1. Cu₂HgSnS₄ [I4̄2m, No. 121]: r2SCAN+rVV10 elongation of the crystal's equilibrium form 1, flatness of the equilibrium crystal shape 1.161, proportion of the equilibrium particle surface occupied by the dominant facet type 29 %, mean specific surface energy of the Wulff polyhedron 0.57 J m-2, E_f of a 5 nm nanoparticle -0.293 eV per atom, degree of sphericity of the equilibrium crystal habit 0.95
2. BiCuP2S6 [P-1]: HSE calculated band gap 1.86 eV
3. LaPdCu [P-6m2]: r²SCAN volume 21.6 Å³/atom
4. Mg₆AuIn₃ (113) [P2₁/m, No. 11]: r²SCAN WF 3.85 eV
5. Gd₃HgC [Pm3̄m, No. 221]: r²SCAN ΔEf -0.42 eV per atom
6. Co₁₁AuGa₂₄ [I4/mmm, No. 139]: r²SCAN (remark: the magnetic order is undecided) net magnetization 0.01 Bohr magnetons per atom
7. Hf₃Ni₅ [Cmcm, No. 63]: r²SCAN net magnetization 0.00 Bohr magnetons per atom
8. Heusler Ni₂VGa: r²SCAN ΔEf -0.30 eV per atom
9. TiRhZn (0001) [P3̄m1, No. 164]: BEEF-vdW, on RPBE's structures C adsorption energy (BEEF-vdW) 2.08 eV, BEEF-vdW adsorption energy of CH₃ 0.52 eV, ΔE_C* − ΔE_CH₃* (BEEF-vdW) 1.56 eV
10. Sr₃Sb₂O₈ [R3̄m, No. 166]: r²SCAN ρ 5.14 g/cm³, formation energy ΔEcp relative to the most competing phases 139 meV/atom, cohesive energy of the solid 4.87 eV per atom
11. trigonal Ge₂Sb₂Te₅ (0001): r2SCAN+D4 surface energy 0.12 J m-2
12. Cu2ScTe3 [C2/m], neutral Cu vacancy: r2SCAN+rVV10 ΔM_tot per vacancy 0.00 Bohr magnetons
13. TiNbMo (001) [Fmm2, No. 42]: r²SCAN surface energy 2.15 J m-2
14. Y₁₆Zr₁₅SiO₅₆ [R3̄m, No. 166]: r²SCAN ρ 5.41 g/cm³, formation energy ΔEcp relative to the most competing phases 64 meV/atom, cohesive energy of the solid 7.32 eV per atom
15. Zr36CrGe17N18 [Amm2]: GGA-PBEsol ρ 7.19 g/cm³, formation energy ΔEcp relative to the most competing phases 128 meV/atom, DOS at EF 0.42 per eV per atom
16. FeCoSi [P3̄m1, No. 164]: r²SCAN volume 10.7 Å³/atom
17. Sc₂SBr₂ [R3̄m, No. 166]: optB86b-vdW ΔEf -1.86 eV per atom
18. Y2CdIn [Fm-3m], (110) surface: r²SCAN WF 3.73 eV
19. CaTiO₃ [R3̄, No. 148]: r2SCAN+U volume 12.1 Å³/atom [measured: CaTiO3 (Pnma): volume 11.17 Å³/atom (298 K, diffraction)]
20. CuTaO₃ [Cmcm, No. 63]: HSE calculated smallest valence-to-conduction band separation at the same k-point 2.02 eV, ρ 8.75 g/cm³, formation energy ΔEcp relative to the most competing phases 116 meV/atom [measured: CuTaO3 (R-3c): band gap 2.23 eV (powder, diffuse reflectance)]
21. Pb₁₈TiSnO₂₂ [I4, No. 79]: HSE06+D3 calculated SOC-corrected band gap 2.29 eV, ρ 9.48 g/cm³, formation energy ΔEcp relative to the most competing phases 18 meV/atom
22. Hg₃TeS₂ [Cc, No. 9]: r²SCAN bulk modulus K 50 GPa
23. Sr16SnV7O32 [P-1]: r2SCAN+U volume 13.4 Å³/atom
24. SnGe₂Si [I4̄2d, No. 122]: the study of doping limits (r2SCAN, against HSE06's band edges) n-type pinning energy below the CBM -0.33 eV, p-type doping limit above the VBM -1.38 eV, lower of the two doping limits, each measured into the gap from its band edge -1.38 eV
25. Cr₂P₅O₁₆ [P2/c, No. 13]: r²SCAN calculated smallest valence-to-conduction band separation at the same k-point 0.16 eV
26. Zr6ON5 [C2/m], (10-1) surface: r²SCAN WF 2.07 eV
27. KAuCd₂ [R3m, No. 160]: r²SCAN shear modulus μ 11 GPa, modulus of elasticity 28 GPa
28. Bi₆O₈S (310) [C2/m, No. 12]: r²SCAN (remark: perhaps lowered by a distortion) surface energy 0.07 J m-2
29. Mg2CdTeSe2 [Cmc21]: r2SCAN+rVV10 ΔEf -1.10 eV per atom
30. SrGeSe₂ [P2₁/c, No. 14]: r2SCAN+rVV10 calculated smallest valence-to-conduction band separation at the same k-point 1.67 eV
31. Ta2Se [P4/nmm]: vdW-DF-cx depth of the highest occupied state below the vacuum level in an isolated layer 3.83 eV, ΔE_vac across an isolated layer 0.00 eV, calculated bandgap difference ΔEg (isolated layer minus bulk crystal) 0.00 eV, 2D magnetization M2D of a freestanding layer 0 μB per nm², exfoliation energy 35.1 meV/Å²
32. In3GaO6 [R-3]: HSE06 with spin-orbit coupling where it matters, over all directions electron effective mass 0.23 m_0